Within r2SCANh, defect chalcopyrite Ga2S4Zn is found to have a calculated smallest valence-to-conduction band separation at the same k-point of 3.59 eV.
As measured, O6RbScSe2 (P63mc) has an optical gap of 4.9 eV (298 K, UV-vis diffuse reflectance). O6RbScSe2 in No. 186 (r2SCAN-optimized structure) was studied in PBE0, where its calculated smallest valence-to-conduction band separation at the same k-point equals 6.72 eV.